First-principles data

According to r2SCAN+rVV10, C16H15N in P21 has an EFG V_zz (N) of -6.92 ×10²¹ V/m², a (V_xx − V_yy)/V_zz at the N site of 0.13, a modulus of the nitrogen nuclear quadrupole coupling e²Qq/h of 3.42 MHz and a highest N NQR frequency of 2.68 MHz.
At the r²SCAN level, Co3NiAl4 in P4/mmm shows an interband part of Im ε(ω) at a photon energy of 0.5 eV of 59, an interband part of Im ε(ω) at a photon energy of 0.75 eV of 27, an interband part of Im ε(ω) at a photon energy of 1 eV of 20, an interband part of Im ε(ω) at a photon energy of 1.25 eV of 17, an interband part of Im ε(ω) at a photon energy of 1.5 eV of 14 and an interband part of Im ε(ω) at a photon energy of 2 eV of 13.
At the r2SCAN+rVV10 level, PaHSeI in R3m shows a Pa-projected spin moment magnitude from a calculation with spin-orbit coupling of 0.69 Bohr magnetons and a total spin magnetic moment with spin-orbit coupling of 0.94 μB per formula unit.
At the r²SCAN level, Zr4CuO2 in Cmcm shows a mean atoms-in-molecules (AIM) charge on Zr of 1.22 e, a mean atoms-in-molecules (AIM) charge on Cu of -1.82 e and a mean atoms-in-molecules (AIM) charge on O of -1.52 e.
According to r²SCAN, Cu4Si in I4/m has a N_3d(E_F) of Cu in states/(eV·Cu atom) of 0.090 and a N_3p(E_F) of Si in states/(eV·Si atom) of 0.41.
At the r²SCAN level, Zr4Co2In4Sn in P2/m shows a G of 62.3 GPa, a modulus of elasticity of 155 GPa, a Poisson ratio (ν) of 0.24, a D_calc of 7.88 g/cc, an inverse volume compressibility of 101 GPa and a universal anisotropy index A^U of 0.13.
At the r²SCAN level, Ba2Au3InGe4 in P-4m2 shows an incompressibility of 70 GPa.
At the r2SCAN+rVV10 level, Ni2SbSe2 in P63/mmc shows a theoretical band gap of 0.00 eV.
At the r²SCAN level, YNiGeSi in Cmcm shows a formation enthalpy of -0.84 eV per atom.
According to r2SCAN+rVV10 shifted to the HSE06 gap, AuPS2 in Cm has a b-axis refractive index at 589 nm of 3.86, a n (λ = 589 nm, E at 48° to a) of 3.21 and a principal index of refraction at λ = 589 nm with vibration direction 34° from c of 4.61.
According to r2SCAN+SOC, CsPO2N2H4 in P43212 has a valence-band spin splitting Δ_v of 0.00 meV and a SOC-induced conduction-band spin splitting of 0.00 meV.
At the r²SCAN level, Sr2Ir3PdAs4 in P-4m2 shows an occupation n_4p per As atom of 3.7 and a centroid of the occupied As 4p PDOS (E_F = 0) of -4.35 eV.
According to r2SCAN+rVV10, Tl3DyY2Se6 in C2/m has a m_h* (⊥ ab plane) of 0.16 mₑ, a hole effective mass along b of 0.44 mₑ and a m*_h,a of 0.44 mₑ.
At the r²SCAN level, La2Zn2In3 in Cmcm shows a stiffness matrix element C11 of 113 GPa, a stiffness matrix element C12 of 31.3 GPa, a stiffness matrix element C13 of 45.6 GPa, a stiffness matrix element C22 of 126 GPa, a stiffness matrix element C23 of 27.7 GPa and a stiffness matrix element C33 of 105 GPa.
At the r²SCAN level, PrMnB4 in Pbam shows a net non-4f magnetic moment of 0.00 μB per formula unit.
According to r²SCAN, Na3Np3PuS8 in R-3m has a N_6d(E_F) of Np in states/(eV·Np atom) of 0.10, a N_5f(E_F) of Np in states/(eV·Np atom) of 0.85, a N_6d(E_F) of Pu in states/(eV·Pu atom) of 0.046, a N_5f(E_F) of Pu in states/(eV·Pu atom) of 2.91 and a N_3p(E_F) of S in states/(eV·S atom) of 0.13.
According to GW (G₀W₀@r2SCAN), V2WO8 in Cm has a theoretical band gap of 2.73 eV.
Experiment gives BaSi2 (Pnma) a longitudinal speed of sound of 4.1 km/s (measured sound velocity) and a Debye temperature of 260 K. According to r²SCAN, orthorhombic barium silicide has a bulk modulus divided by modulus of rigidity of 1.65, a compressional wave velocity of 4.11 km s⁻¹, a sound velocity v_T (shear mode) of 2.38 km s⁻¹, an average sound speed v_avg of 2.64 km s⁻¹, a Debye temperature (Θ_D) of 255 K and a minimum lattice thermal conductivity of 0.52 W/m·K.
Experiment gives LaSe2 (P21/c) a band gap of 1.06 eV (film, optical transmission). According to HSE, LaSe2 in P4/nmm has a theoretical band gap of 0.00 eV.
According to r²SCAN, NiRh in C2/m has an unscreened Drude plasma energy of 6.01 eV, a minimum unscreened ħω_p over polarizations of 4.97 eV, a lowest plasmon frequency of 23.88 eV, a quasi-static Q_LSPR (−ε_1/ε_2) at 633 nm of 0.64, a solar absorptance of an opaque sample of 25 % and a visible light transmission (VLT) through a 10 nm film of 14 %.
According to r2SCAN+rVV10, Rb2EuMgSb2 in P-4m2 has an electron DOS mass m_de of 0.32 mₑ, a conduction-band effective DOS at 300 K of 4.6e+18 cm⁻³, a gap to the next-higher conduction band in the same spin channel of 0.20 eV, a valence-band density-of-states effective mass of 47 mₑ, a N_v at 300 K of 8.1e+21 cm⁻³ and an energy offset ΔE to the next same-spin valence band of 0.00 eV.
According to r²SCAN, K2Pt(IO3)6 in R-3 has a stiffness matrix element C15 of 5.6 GPa.
At the r²SCAN level, CaB3O4(OH)3 in P21/c shows a formation enthalpy of -2.29 eV per atom.
At the r²SCAN level, LiGa(CO3)2 in R-3 shows a nearest-neighbour C–O distance of 1.28 angstrom, a nearest-neighbour Ga–O distance of 1.98 angstrom and a nearest-neighbour Li–O distance of 2.16 angstrom.